DFT results

Formula  Symmetry  System  Theory  Remark  Result  experiment
laurionite (HPbOCl)  -  +2.25% shear deformation between [001] and [010]  DFT-LDA  -  m_e* 0.83 m0  -
10H-carborundum  P3m1  -  SevenNet-0 (machine-learned potential)  -  cell volume per atom 10 Å³/atom  volume = 10.34 Å³/atom (diffraction)
rock-salt lead monoselenide  -  under biaxial strain of +2% in the (001) plane, other dimensions fixed  DFT (PBEsol)  -  calculated minimum direct band gap 0.387 eV  unstrained PbSe (rocksalt, Fm-3m): smallest direct gap = 0.29 eV (300 K)
orthorhombic tridymite (silicon(IV) oxide)  C222₁  -  r2SCAN+D3(BJ)  -  m_e* 0.54 m0  SiO2 (amorphous): electron mass = 0.5 m_e (film, tunnelling effective mass, thermally grown thin oxide, Fowler-Nordheim tunnelling)
GeSn2N4  R3m  -  SevenNet-0 (machine-learned potential)  without LO-TO splitting  ω_max(Γ) 705 cm^-1  -
ordered CaS₀.₅Te₀.₅  P6̄m2  -  DFT-LDA  -  theoretical density 3.101 g cm⁻³; average nearest-neighbor distance 2.900 angstrom; a-axis length 5.023 angstrom; unit-cell edge length c 5.877 angstrom; mean bond length between the Ca site and its 4 nearest neighbours 2.910 angstrom  -
Si₄Ge₂CSn  P3m1  P3m1 configuration, 8% heteroatomic pairs  DFT (PBE)  -  DOS within ~0.4 eV of E_F 0.174 states/eV per atom  -
Y₃Sc₂Al₂N₇  R3m  -  BLYP  doubtful: the gap is so narrow that the bands may be inverted  m_e* 0.30 m0  -
MgGeN2  P3m1  -  PET-OMAD-S (machine-learned potential)  -  cell volume per atom 12 Å³/atom  -
NiRu  P4/mmm  -  DFT (PBEsol)  without LO-TO splitting  ω_max(Γ) 243 cm^-1  -
Pt₃Se₄S₂  R3  (0001) plane strained biaxially by +1%  PBE+D3(BJ)  -  cell volume per atom 19 Å³/atom  -
Ni₄AgAuSn₂  P4/mmm  (001) plane strained biaxially by -1.5%  DFT (PBE)  -  DOS within ~0.2 eV of E_F 0.565 states/eV per atom; ΔE vs. the undeformed cell 0.783 meV atom⁻¹; average in-plane stress (tensile positive) -0.480 GPa  -